Simulation summary

With HSE06, we obtain for O-site F (site 3 of 7) in potassium dimolybdate (No. 2) (1 in 28) a calculated widest gap near the Fermi level of 2.643 eV, a calculated gap between filled and empty levels of 2.643 eV, a net spin moment of the cell of 1 μB and a largest spin moment on one atom of 0.504 μB.
Calculations on Ge substituting for In (site 2 of 3) in In3Ga5N8 (Cm) (1 in 6) with r2SCAN yield a calculated widest gap near the Fermi level of 1.211 eV and a calculated gap between filled and empty levels of 0.000 eV.
When undoped TaTe4 (P4/mcc) is measured, the band gap is 0 eV (metallic, no gap). With HSE06, we obtain for Ta-site Ag in tantalum tetratelluride (No. 15) (1 in 6) a calculated widest gap near the Fermi level of 0.322 eV and a calculated gap between filled and empty levels of 0.322 eV.
Measurements on undoped Ag2PbGeS4 (orthorhombic, Ama2) find a band gap of 1.68 eV. With HSE06, we obtain for a neutral Ag-on-Ge antisite in Ag2PbGeS4 (Ama2) (32-atom cell) a calculated widest gap near the Fermi level of 1.755 eV and a calculated gap between filled and empty levels of 0.000 eV.
With HISS, we obtain for a neutral missing S atom in ordered Cd₀.₅Hg₀.₅S₀.₂₅Se₀.₇₅ (No. 156) (32-atom cell) a calculated widest gap near the Fermi level of 1.608 eV and a calculated gap between filled and empty levels of 1.608 eV.
Calculations on Zn-site Ag (site 5 of 5) in CdZn₅S₂Se₄ (No. 1) (1 in 10) with DD-RSH-CAM yield a calculated widest gap near the Fermi level of 2.229 eV and a calculated gap between filled and empty levels of 0.000 eV.
Calculations on KSn₂Se₄ (No. 1) with HISS+SOC yield a calculated widest gap near the Fermi level of 2.305 eV and a calculated gap between filled and empty levels of 2.305 eV.
Calculations on Ga-site Sn (site 1 of 5) in Ga₅Al₂As₅Sb₂ (No. 1) (1 in 10) with PBEsol yield a calculated widest gap near the Fermi level of 0.279 eV and a calculated gap between filled and empty levels of 0.000 eV.
With LAK, we obtain for neutral interstitial Pb in Pb₃Sn₂S₄Se (No. 44) (30-atom cell) a calculated widest gap near the Fermi level of 0.324 eV and a calculated gap between filled and empty levels of 0.324 eV.
Calculations on Cs-site K in CsLi₂H₃O₃ (No. 11) (1 in 4) with HSE06 yield a calculated widest gap near the Fermi level of 6.016 eV and a calculated gap between filled and empty levels of 6.016 eV.
With DSH, we obtain for P-site As in chalcopyrite-type CuPN₂ (1 in 10) a calculated widest gap near the Fermi level of 4.135 eV and a calculated gap between filled and empty levels of 4.135 eV.
With RS-DDH, we obtain for Ga-site Cd (6-fold site) in α-Ga₄GeO₈ (1 in 8) a calculated widest gap near the Fermi level of 2.547 eV, a calculated gap between filled and empty levels of 1.472 eV, a net spin moment of the cell of 1 μB and a largest spin moment on one atom of 0.286 μB.
With HSE06, we obtain for Cs substituting for Ba in Ba2CaS3 (P-3m1) (1 in 8) a calculated widest gap near the Fermi level of 3.096 eV and a calculated gap between filled and empty levels of 0.000 eV.
Calculations on a neutral missing S atom (site 2 of 8) in BePbZn₆S₈ (No. 8) (32-atom cell) with PBE0 yield a calculated widest gap near the Fermi level of 2.532 eV and a calculated gap between filled and empty levels of 2.532 eV.
With mBJ, we obtain for ordered Sn₀.₂₅Si₀.₂₅Ge₀.₅ (No. 21) a calculated widest gap near the Fermi level of 0.816 eV and a calculated gap between filled and empty levels of 0.816 eV.
With DD-r²SCANH, we obtain for Ni-site Bi in Cs₂Ni₃S₄ (No. 194) (1 in 12) (remark: doubtful: the run may have ended in a false, metastable or unconverged electronic or spin state) a calculated widest gap near the Fermi level of 0.823 eV, a net spin moment of the cell of 0.000 μB and a largest spin moment on one atom of 0.000 μB.
With DD-r²SCANH, we obtain for Cl-site Br in CdC₄N₂H₄Cl₂ (No. 12) (1 in 4) a calculated widest gap near the Fermi level of 5.319 eV and a calculated gap between filled and empty levels of 5.319 eV.
Calculations on a neutral O vacancy (2-fold site) in K2BaMnV2O8 (P-3m1) (28-atom cell) with HISS yield a calculated widest gap near the Fermi level of 2.398 eV, a calculated gap between filled and empty levels of 2.398 eV, a net spin moment of the cell of 10 μB and a largest spin moment on one atom of 4.418 μB.
With LDA, we obtain for In2GaBP4 (Pm) a calculated widest gap near the Fermi level of 0.247 eV and a calculated gap between filled and empty levels of 0.247 eV.
With LDA, we obtain for Sr-site Ca (6-fold site) in tristrontium silicate (No. 130) (1 in 12) a calculated widest gap near the Fermi level of 3.845 eV and a calculated gap between filled and empty levels of 3.845 eV.
With r²SCAN+D3(BJ), we obtain for neutral interstitial Sn in ZrSn₂O₆ (No. 162) (27-atom cell) a calculated widest gap near the Fermi level of 1.728 eV and a calculated gap between filled and empty levels of 0.885 eV.
With B3LYP, we obtain for a neutral missing Se atom in ordered Sn₀.₅Ge₀.₅Se₀.₂₅Te₀.₇₅ (No. 160) (32-atom cell) (remark: doubtful) a calculated widest gap near the Fermi level of 0.470 eV and a calculated gap between filled and empty levels of 0.470 eV.
With B3LYP, we obtain for MgV4O10 (P-1) a calculated widest gap near the Fermi level of 2.769 eV, a calculated gap between filled and empty levels of 2.769 eV and a largest spin moment on one atom of 0.786 μB.
With PBEsol, we obtain for NaInP (No. 12) a calculated widest gap near the Fermi level of 0.479 eV and a calculated gap between filled and empty levels of 0.479 eV.